WTaSe2Te2 (space group P-6m2, #187), -0.8% [1-100] uniaxial strain
functional: rev-vdW-DF2
lattice parameter a: 3.473 Å
c: 13.52 Å
theoretical density: 9.101 g/cm³
mean nearest-neighbour (NN) spacing: 2.670 Å
shortest Se–neighbor distance in the first coordination shell: 2.607 Å
distance from Se to its farthest first-shell neighbor: 2.614 Å

MgCdZn2O4 (space group P3m1, #156)
functional: LDA
lattice parameter a: 3.272 Å
c: 10.73 Å
theoretical density: 5.533 g/cm³
mean nearest-neighbour (NN) spacing: 1.968 Å
shortest O–neighbor distance in the first coordination shell: 1.936 Å
distance from O to its farthest first-shell neighbor: 2.182 Å

CrFeCo2N4 (space group Cm, #8)
functional: r2SCAN
lattice parameter a: 9.927 Å
unit-cell parameter b: 3.003 Å
c: 5.206 Å
theoretical density: 6.123 g/cm³
mean nearest-neighbour (NN) spacing: 1.801 Å
lattice parameter β (conventional cell): 100.1 degrees

NbMoIr6 (space group P-6m2, #187), external pressure of 2.5 GPa
functional: PBEsol
lattice parameter a: 5.489 Å
c: 4.393 Å
theoretical density: 19.44 g/cm³
mean nearest-neighbour (NN) spacing: 2.703 Å
mean bond length between the Ir site and its 12 nearest neighbours: 2.725 Å

GaAl6PAs6 (space group Imm2, #44)
functional: PBE
lattice parameter a: 4.036 Å
unit-cell parameter b: 4.036 Å
c: 39.84 Å
theoretical density: 3.645 g/cm³
mean nearest-neighbour (NN) spacing: 2.464 Å

ZrMo2O8 (space group C2/c), +3% biaxial strain in the (010) plane
functional: PBE
lattice parameter a: 11.78 Å
unit-cell parameter b: 7.812 Å
c: 7.783 Å
theoretical density: 4.516 g/cm³
mean nearest-neighbour (NN) spacing: 1.844 Å
shortest O–neighbor distance in the first coordination shell: 1.685 Å
measured: ZrMo2O8 (C2/c): a = 11.424, b = 7.93, c = 7.461 Å (single crystal, 293 K, single-crystal X-ray diffraction, on the paper's own axes); unstrained ZrMo2O8 (monoclinic, C2/c): density 4.771 g/cm³ (powder, X-ray density, X-ray diffraction)

Si3Ge5 (space group Pm), -1% biaxial strain in the (010) plane
functional: PBEsol
lattice parameter a: 6.751 Å
unit-cell parameter b: 3.969 Å
c: 12.81 Å
theoretical density: 4.329 g/cm³
mean nearest-neighbour (NN) spacing: 2.386 Å
shortest Si–neighbor distance in the first coordination shell: 2.341 Å

GaAl2AsSb2 (space group P3m1, #156)
functional: PBE
lattice parameter a: 4.288 Å
c: 10.49 Å
theoretical density: 4.393 g/cm³
mean nearest-neighbour (NN) spacing: 2.587 Å
shortest As–neighbor distance in the first coordination shell: 2.494 Å
distance from As to its farthest first-shell neighbor: 2.581 Å

ZnSiN2 (space group P3m1, #156), external pressure of 9 GPa
functional: PBE
lattice parameter a: 3.025 Å
c: 5.192 Å
theoretical density: 4.904 g/cm³
mean nearest-neighbour (NN) spacing: 1.774 Å
shortest N–neighbor distance in the first coordination shell: 1.649 Å
distance from N to its farthest first-shell neighbor: 2.058 Å

rhombohedral PbZrO3 (space group R3m, #160)
functional: PBE
lattice parameter a: 5.935 Å
c: 7.407 Å
theoretical density: 7.638 g/cm³
mean nearest-neighbour (NN) spacing: 2.124 Å
measured: PbZrO3 (Pbam): density 8.3 g/cm³

HfN (space group P63/mmc, #194)
functional: PBE
lattice parameter a: 3.159 Å
c: 5.452 Å
theoretical density: 13.56 g/cm³
mean nearest-neighbour (NN) spacing: 2.277 Å
measured: HfN (Fm-3m): density 13840 kg/m³

Zr4CN3 (space group R-3m), +2.4% biaxial strain in the (0001) plane
functional: PBEsol
lattice parameter a: 3.321 Å
c: 31.23 Å
theoretical density: 6.997 g/cm³
mean nearest-neighbour (NN) spacing: 2.309 Å
shortest N–neighbor distance in the first coordination shell: 2.304 Å
distance from N to its farthest first-shell neighbor: 2.342 Å